First-principles data

compound & space group & case & functional & computed E$_{gap}$ [eV] & experiment \\
\hline
rhombohedral Zn$_2$Be$_2$CdSe$_5$ & R3m, #160 & - & HISS+SOC & 2.68 & - \\
tetragonal Ga$_6$Ca & P4/mmm, #123 & - & HSEsol & 0.00 & - \\
defect zinc-blende Si$_3$P$_4$ & - & - & HSE06 & 1.07 & - \\
tetragonal Ga$_3$CuBa & I4mm, #107 & - & optPBE-vdW & 0.00 & - \\
rhombohedral BaAsO$_3$ & R3m, #160 & - & vdW-DF3-opt1 & 1.50 & - \\
monoclinic La$_6$AsP$_2$Sb$_3$ & C2/m, #12 & - & HSE06 & 0.00 & - \\
hexagonal BiAgMg & P6$_3$mc, #186 & - & HSE06 & 0.00 & - \\
Na2ThSnS4 & P2/m & - & HSE06 & 1.86 & - \\
orthorhombic HfSc$_2$N & Immm, #71 & +1.2% biaxial strain in the (001) plane & PBEsol & 0.00 & - \\
InS & Pnnm & - & r2SCAN+D3(BJ) & 1.79 & band gap = 1.9 eV (single crystal, 300 K, optical measurements) \\
rhombohedral AgBr$_3$ & R$\bar{3}$m, #166 & - & r2SCAN & 0.49 & - \\
4H-silver & P6$_3$/mmc, #194 & +1.2% uniaxial strain along [11-20] & HSE06 & 0.00 & unstrained Ag (phase not stated): band gap = 0 eV (a metal, no gap) \\
monoclinic LuSbI$_6$ & C2, #5 & +1% biaxial strain in the (001) plane & RS-DDH & 3.47 & - \\
MoRu2RhAl2 & P4mm & - & HSE06 & 0.00 & - \\
ZrHf2S2Se4 & C2/m & - & rVV10 & 0.51 & - \\
tetragonal SnMn$_2$ & P4/nmm, #129 & - & HSE06 & 0.00 & - \\
orthorhombic PtPdIr$_2$O$_8$ & Immm, #71 & - & PBEsol & 0.00 & - \\
tetragonal ordered KCaAs$_{0.5}$P$_{0.5}$ & P$\bar{4}$m2, #115 & - & r2SCAN & 1.81 & - \\
rhombohedral cesium hexafluoroiodate(V) & R$\bar{3}$, #148 & -1% biaxial strain in the (10-10) plane & HISS & 5.79 & - \\
zinc-blende magnesium selenide & F$\bar{4}$3m, #216 & -1.2% biaxial strain in the (111) plane & r2SCAN+D3(BJ) & 3.42 & unstrained MgSe (zinc blende, F-43m): band gap = 4.05 eV (300 K) \\
trigonal ordered TiS$_{0.25}$Se$_{1.75}$ & P3m1, #156 & - & HSE06 & 0.00 & - \\
orthorhombic ordered Ta$_{3.5}$Nb$_{0.5}$Pt & Amm2, #38 & - & HSE06 & 0.00 & - \\
TaNi3Al2 & P4/mmm & - & HSE06 & 0.00 & - \\
cubic CuNiTe & F$\bar{4}$3m, #216 & - & r2SCAN & 0.00 & - \\